Simulation summary

Within DFT-r2SCAN, Y2AgAl (space group P4/mmm) is found to have a formation energy per atom of -0.39 eV/atom. Sc2Rh3O8 (space group C2/m, No. 12) was studied in DFT-HSE06, where its calculated minimum direct energy gap equals 0.25 eV. Within r²SCAN+U, K3Pu(PO4)2 (space group P21/m) is found to have a P–O nearest-neighbor distance of 1.52 angstrom, a Pu–O nearest-neighbor distance of 2.36 angstrom and a K–O nearest-neighbor distance of 2.65 angstrom. Within r²SCAN+rVV10, K6AgBr5 (space group C2/m, No. 12) is found to have a calculated band gap E_g of 3.06 eV. Within DFT-r2SCAN, Hf2Zn3Ga (space group Pmm2, No. 25) is found to have a wavelength of the reflectance dip of 420 nm and a R at the reflectance dip of 40 %. Ti2CuBi3 (space group P-4m2, No. 115) was studied in DFT-r2SCAN, where its magnetic moment equals 0.14 Bohr magnetons per atom. Ag2Ga7 (space group P-31m, No. 162) was studied in DFT-r2SCAN, where its real dielectric function ε_1(633 nm) equals -37 and its imaginary part of the dielectric function at 633 nm equals 29. Within DFT-r2SCAN, Sc4BiSbN (space group Cmcm, No. 63) is found to have a saturation magnetic polarisation J_s of 0.13 T and a P(E_F) of -36 %. Nb2Mn3Co (space group P63/mmc) was studied in DFT-r2SCAN, where its plasma frequency ω_p equals 2.04 eV, its root-mean-square Fermi velocity equals 1.72 ×10⁵ m/s, its ρλ equals 22.6 ×10⁻¹⁶ Ω m², its minimum plasma frequency equals 1.86 eV, its max. plasma freq. equals 2.36 eV and its ρλ along the most favorable axis equals 19.3 ×10⁻¹⁶ Ω m². Within DFT-r2SCAN, the 119Sn Mössbauer spectrum of Zr2Pd2Sn (space group P4/mbm) is found to have a Sn IS vs. CaSnO3 or SnO2 of 1.61 mm/s, a ΔE_Q(Sn) of -0.72 mm/s, a zz component of the Sn electric-field-gradient tensor in its principal axis system of 8.67 ×10²¹ V/m² and a quadrupole asymmetry parameter for tin of 0.00. Within DFT-r2SCAN, Rh4Zn3Ge (space group R-3m) is found to have a partial DOS of Rh 4d states at E_F per eV and Rh atom of 0.42, a partial DOS of Zn 3d states at E_F per eV and Zn atom of 0.013, a partial DOS of Ge 4s states at E_F per eV and Ge atom of 0.022 and a partial DOS of Ge 4p states at E_F per eV and Ge atom of 0.14. Within DFT-r2SCAN, FeRuSi2 (space group Pmma) is found to have a σ_abs/V for a small spherical nanoparticle in water at λ = 400–700 nm of 10 μm²/μm³ and a σ_abs/V for a small spherical nanoparticle in water at λ = 700–1350 nm of 7.0 μm²/μm³. Within DFT-r2SCAN, ordered Ga0.6Al0.4 (space group Fdd2, No. 43) is found to have a lightness in the CIE L*a*b* color space of 96, an a* value of 0.00, a CIE b* of 0.00 and a C*_ab of 0.00. V6Mn5Ru (space group Immm, No. 71) was studied in DFT-r2SCAN, where its Ru magnetic moment equals 0.75 μ_B. Within DFT-r2SCAN, Y3HfAs4 (space group Cmmm, No. 65) is found to have a V/N of 23.1 Å3/atom. C11H10Cl2N4OZn (space group Fdd2, No. 43) was studied in r²SCAN+rVV10, where its K/G equals 2.62, its longitudinal wave velocity equals 3.76 km/s, its transverse sound velocity equals 1.89 km/s, its Debye-averaged speed of sound equals 2.12 km/s, its T_D equals 276 K and its minimum lattice thermal conductivity equals 0.80 W/mK. BaOsCl6 (space group R-3m, No. 166) was studied in r²SCAN+rVV10, where its calculated minimum direct energy gap equals 0.59 eV and its calculated electronic band gap E_g with SOC included equals 0.24 eV. BaAgPb2F8 (space group P-1) was studied in DFT-r2SCAN, where its DOS effective mass m_d* of the conduction band equals 21 m_e, its CB effective density of states at room temperature equals 2.4e+21 cm^-3, its energy distance to the next-lowest conduction band with the same spin orientation equals 3.10 eV, its effective mass of holes equals 11 m_e, its m*_DOS,h equals 9.1 m_e and its effective valence band density of states (300 K) equals 6.8e+20 cm^-3. Pd7AsP2 (space group I4/mmm) was studied in DFT-r2SCAN, where its P 3p orbital occupancy per atom equals 3.5 and its centroid of the occupied P 3p PDOS (E_F = 0) equals -5.61 eV. Within DFT-r2SCAN, Hf9Mo4B (space group P63/mmc) is found to have a Hf–B nearest-neighbor distance of 2.53 angstrom, a shortest Mo–Mo distance of 2.68 angstrom and a Hf–Mo nearest-neighbor distance of 2.86 angstrom. EuCd2Sb2 (space group P-3m1) was studied in r²SCAN+rVV10, where its plasma frequency ω_p equals 0.88 eV, its root-mean-square Fermi velocity equals 3.59 ×10⁵ m/s, its ρλ equals 250 ×10⁻¹⁶ Ω m², its minimum plasma frequency equals 0.54 eV, its max. plasma freq. equals 1.01 eV and its ρλ along the most favorable axis equals 203 ×10⁻¹⁶ Ω m². Within DFT-r2SCAN, MoNi14Cu (space group P4/mmm, No. 123) is found to have a Mo 4d orbital occupancy per atom of 5.4, a centroid of the occupied Mo 4d PDOS (E_F = 0) of -3.54 eV, a Ni 3d orbital occupancy per atom of 8.8, a centroid of the occupied Ni 3d PDOS (E_F = 0) of -2.22 eV, a Cu 3d orbital occupancy per atom of 9.8 and a centroid of the occupied Cu 3d PDOS (E_F = 0) of -2.79 eV. Within r²SCAN+rVV10, C30H12F6N2O2S4 (space group P-1, No. 2) is found to have a V/N of 11.1 Å3/atom. When it is measured, the volume is 11.50 Å³/atom (93 K, diffraction). Within DFT-r2SCAN, AgBi2NbO6 (space group P21/c, No. 14) is found to have a K_0 of 76 GPa.